First-principles data

Formula, Space group, Case, Method, Theoretical energy band gap [eV], observed
Pt3ZnS4O2, "Amm2, no. 38", -, WC, 0.00, -
SnBiSbSe4, R3m, "sheet, 2 layers", PBE0, 1.16, -
BiSbSeTe2, R3m, "sheet, 2 layers", PBE+D3(BJ), 0.43, -
lautite (CuAsS), -, "(010)-oriented surface, t_film = 5.6 Å", PBEsol, 0.87, -
CoCuAl2, Pmn21, -, PBE, 0.00, -
inverse Heusler Mn2RuSi(110) surface, "F-43m, no. 216", t_film = 4.0 Å, PBEsol, 0.00, -
AlTe, -, sheet, PBEsol, 1.50, -
SnHfSi2O8, "Cmmm, no. 65", -, HSEsol, 4.27, -
MgZnCl4, P2/m, -, PBE+D3(BJ), 4.36, -
As2Se3, "C2/m, no. 12", "2D sheet, layer count 1", LDA, 0.69, bulk As2Se3 (amorphous): optical gap = 1.76 eV (Tauc plot)
Si6As5P, -, 2D sheet, PBE, 1.65, -
rutile (TiO2), -, "(001)-oriented surface, t_film = 7.3 Å", PBEsol, 1.65, "bulk TiO2 (rutile, P42/mnm): band gap = 3.0 eV"
AlGa5P6, "P31m, no. 157", -, WC, 1.34, -
β-NaFeO2-type MgSiN2, -, -, B3LYP, 6.09, band gap = 5.6 eV (X-ray emission and absorption)
B1 InN(001) surface, -, t_film = 16.3 Å, PBE, 0.00, "InN (phase not stated): band gap = 0.7 eV (298 K, low doping, approximate)"
orthorhombic SnS(110) surface, "Pnma, no. 62", t_film = 9.5 Å, PBEsol, 0.91, "bulk SnS (herzenbergite, Pnma): band gap = 1.1 eV (indirect)"
Mg3Zn2O5(010) surface, "Immm, no. 71", t_film = 8.6 Å, HSE06, 3.92, -
GaAl4P5(100) surface, "I-4m2, no. 119", t_film = 3.9 Å, HSE06, 3.02, -
Pb5S3Se2(010) surface, "Immm, no. 71", t_film = 6.1 Å, r2SCAN, 1.87, -
hexagonal MoTe2, -, -, HSE06@PBE, 1.06, band gap = 0.83 eV (2H hexagonal)
Zn2GeSiN4, "Pc, no. 7", -, HSE06+D3(BJ), 3.94, -
BaTe, -, "(110) surface slab, ca. 10 Å thick, outermost barium exchanged for calcium", HSE06@PBE, 2.43, -
In3PAsSb, Imm2, "(100) surface, 10.9 Å film", LAK, 0.93, -
Na2FeCdAs2(001) surface, "P-4m2, no. 115", t_film = 7.2 Å, PBEsol, 0.00, -